Computed values

formula & space group & system & expt. & functional & result \\
\hline
NpCl₃ & P6₃/m & uniaxially strained by +0.5% along [0001] & - & GGA-PBEsol & largest spin moment on one atom 3.930 μB; energy relative to the unstrained cell 0.076 meV/atom; uniaxial stress, positive in tension 0.210 GPa \\
CaFeOTe & P2₁/m & (001) biaxial strain, ε = +2% & - & r²SCAN & largest spin moment on one atom 3.420 μB; energy relative to the unstrained cell 5.853 meV/atom; mean in-plane stress, positive in tension 2.291 GPa \\
RuAgF₆ & R3̄ & uniaxially strained by -2.4% along [0001] & - & GGA-PBEsol & largest spin moment on one atom 1.971 μB; energy relative to the unstrained cell 0.419 meV/atom; uniaxial stress, positive in tension -0.390 GPa \\
SrLaVO₄ & Cmmm & - & - & HSE06 & largest spin moment on one atom 1.580 μB \\
CrVO4 & C2/m & on the lattice of NiVO4 & unstrained CrVO4 (Cmcm): ordered moment = 2.1 μB (powder, for Cr, 4.2 K, low-resolution neutron diffraction) & GGA-PBEsol & largest spin moment on one atom 2.104 μB \\
1:2 ordered perovskite Ba₃CoNb₂O₉ & - & - & ordered moment = 1.02 μB (for Co, 0.244 K, neutron powder diffraction) & r²SCAN & largest spin moment on one atom 2.694 μB \\
Na₂HgMnCl₆ & R3 & - & - & HSE06 & largest spin moment on one atom 4.546 μB \\
YCr₂AlO₆ & R3 & R3 site ordering, fraction of unlike pairs = 100% & - & HSEsol & largest spin moment on one atom 2.611 μB \\